Within LDA, B2 AuCd (Pm-3m) is found to have a ΔHf of -0.17 eV per atom. As measured, it has a formation enthalpy of -37.8 kJ/mol.